{"formula": "C4H6N2O4", "sg": "P-1", "case": "at 1 GPa", "xc": "LDA", "calculated direct band gap [eV]": 2.977}
{"formula": "SnCdO3", "sg": "R32", "xc": "PBEsol", "bulk elastic modulus [GPa]": 152, "lab value": "SnCdO3 (phase not stated): bulk modulus 185 GPa"}
{"formula": "ScSiS3", "sg": "P-31m", "xc": "PET-OMAD-S+D3(BJ) (machine-learned potential)", "G_Hill [GPa]": 24.13, "isotropic Young's modulus in the Voigt–Reuss–Hill (VRH) scheme [GPa]": 60.13, "elastic constant C11 [GPa]": 123.3, "elastic constant C12 [GPa]": 30.23, "elastic constant C13 [GPa]": 12.35, "elastic constant C33 [GPa]": 45.40}
{"formula": "BiSb3Te6", "sg": "C2/m", "case": "C2/m order with 47% unlike pairs", "xc": "r²SCAN", "calculated band gap [eV]": 0.00, "lab value": "BiSb3Te6 (alloy, R-3m): band gap 0.17 eV (FTIR absorption edge)"}
{"formula": "NiPt4Mn3", "sg": "Cmmm", "xc": "PBEsol", "unit cell dimension a [angstrom]": 7.361, "cell length b [angstrom]": 7.696, "c [angstrom]": 3.839, "density ρ [g/cm3]": 15.33, "mean nearest-neighbour (NN) spacing [angstrom]": 2.653, "shortest center-to-vertex distance in the Mn coordination polyhedron [angstrom]": 2.649}
{"formula": "W3MoSe6Te2", "sg": "Pmm2", "case": "+6.75% shear strain between [010] and [001]", "xc": "LDA", "calculated band gap [eV]": 0.82}
{"formula": "InHBr2", "sg": "I4/mcm", "xc": "rSCAN", "remark": "doubtful: it includes the strain energy of another functional's geometry", "formation enthalpy [eV per atom]": -0.59}
{"formula": "InCoFe", "sg": "P3m1", "xc": "RPA@PBEsol", "remark": "doubtful: it includes the strain energy of another functional's geometry", "formation enthalpy [eV per atom]": 0.15}
{"formula": "Pb2Ir", "sg": "Fm-3m", "xc": "MACE-MPA-0 (machine-learned potential)", "formation enthalpy [eV per atom]": 0.15}
{"formula": "ordered Sn0.5Ge0.5Pb2", "sg": "P-3m1", "case": "under 1 GPa", "xc": "PBEsol", "atomic volume [Å³ per atom]": 35.7}
{"formula": "BeZnSeTe", "sg": "Ima2", "xc": "PBEsol", "energy relative to the Pmm2 ordering [meV/atom]": 2.554}
{"formula": "CrLaC2", "sg": "Amm2", "xc": "HSE06", "electronic density of states near the Fermi level (within about 0.2 eV) [states/eV per atom]": 0.162, "spin polarisation of the electronic states near the Fermi level [%]": -17.28, "largest single-site spin moment (m_max) [μ_B]": 2.466}
{"formula": "TiLi4S4", "sg": "I-42m", "xc": "PBEsol", "calculated band gap [eV]": 2.36}
{"formula": "Sn5Fe", "sg": "I4/mcm", "xc": "r²SCAN", "remark": "doubtful: two programs disagree under PBEsol", "density ρ [g/cm3]": 7.400}
{"formula": "CrNb2Ta3C6", "sg": "P3m1", "case": "uniaxial [1-100] strain of -1.5%", "xc": "PBEsol", "mean ε_trans [%]": 0.394}
{"formula": "TiAg3F7", "sg": "R3m", "xc": "LDA", "remark": "doubtful: it includes the strain energy of another functional's geometry", "formation enthalpy [eV per atom]": -2.18}
{"formula": "Ta3Pb4NaO12", "sg": "Im-3m", "xc": "HSE06", "calculated direct band gap [eV]": 3.374, "direction-averaged hole mass mh (harmonic mean) [m0]": 0.498}
{"formula": "FeAsO4", "sg": "C2", "case": "using the FePO4 cell parameters", "xc": "LC-ωPBE", "net magnetization [Bohr magnetons per atom]": 0.00}
{"formula": "RhAgPtAl5", "sg": "P3m1", "xc": "HSE06", "calculated band gap [eV]": 0.00}
{"formula": "Ir3Ti2Sc2", "sg": "R-3m", "xc": "PET-MAD-S 1.6 (machine-learned potential)", "atomic volume [Å³ per atom]": 17.5}
{"formula": "L12 Rh3V", "xc": "r²SCAN", "atomic volume [Å³ per atom]": 13.4, "lab value": "volume 13.55 Å³/atom (diffraction)"}
{"formula": "In5LiLa", "sg": "P4/mmm", "xc": "HSE06", "electronic density of states near the Fermi level (within about 0.2 eV) [states/eV per atom]": 0.269}
{"formula": "Pd4ZrHf2Ge2Si2", "sg": "Immm", "xc": "PBEsol", "electronic density of states near the Fermi level (within about 0.4 eV) [states/eV per atom]": 0.333, "G_Hill [GPa]": 87.78, "isotropic Young's modulus in the Voigt–Reuss–Hill (VRH) scheme [GPa]": 225.9, "Poisson's ratio (Voigt–Reuss–Hill average)": 0.287, "isotropic aggregate VP [km/s]": 5.388, "polycrystalline transverse sound velocity [km/s]": 2.947}
{"formula": "Cu5AgNi2", "sg": "Pmm2", "xc": "HSE06", "electronic density of states near the Fermi level (within about 0.2 eV) [states/eV per atom]": 0.310}
{"formula": "PbLi2F6", "sg": "P-31m", "xc": "PBEsol+SOC", "remark": "doubtful", "direction-averaged hole mass mh (harmonic mean) [m0]": 5.995}
{"formula": "MoReVNbB4", "sg": "Amm2", "case": "ε_biax = +1% in the (100) plane", "xc": "vdW-DF-cx", "electronic density of states near the Fermi level (within about 0.4 eV) [states/eV per atom]": 0.455}
{"formula": "ZnCd3STe3", "sg": "P3m1", "xc": "PBEsol+D3(BJ)", "remark": "doubtful: it includes the strain energy of another functional's geometry", "formation enthalpy [eV per atom]": -0.28}
{"formula": "AgCa2", "sg": "P-62m", "xc": "r2SCAN-L", "calculated band gap [eV]": 0.00}
{"formula": "CaBr2", "sg": "Pnma", "xc": "HSEsol+SOC", "atomic volume [Å³ per atom]": 33.2, "lab value": "CaBr2 (Pnnm): volume 32.74 Å³/atom (diffraction)"}
{"formula": "Ga4SbBi3", "sg": "R3m", "case": "sheared by +3.38% between the [1-100] and [0001] axes", "xc": "r²SCAN", "calculated band gap [eV]": 0.00}
{"formula": "Pt3Fe8Mn", "sg": "Pmmm", "xc": "WC", "remark": "not the ground state", "electronic density of states near the Fermi level (within about 0.4 eV) [states/eV per atom]": 1.418, "spin polarisation of the electronic states near the Fermi level [%]": -9.21, "largest single-site spin moment (m_max) [μ_B]": 2.546}
{"formula": "Pt3Mo", "sg": "Pm-3m", "case": "+1.5% (001) biaxial strain, out-of-plane dimension fixed", "xc": "AM05", "net magnetization [Bohr magnetons per atom]": 0.44}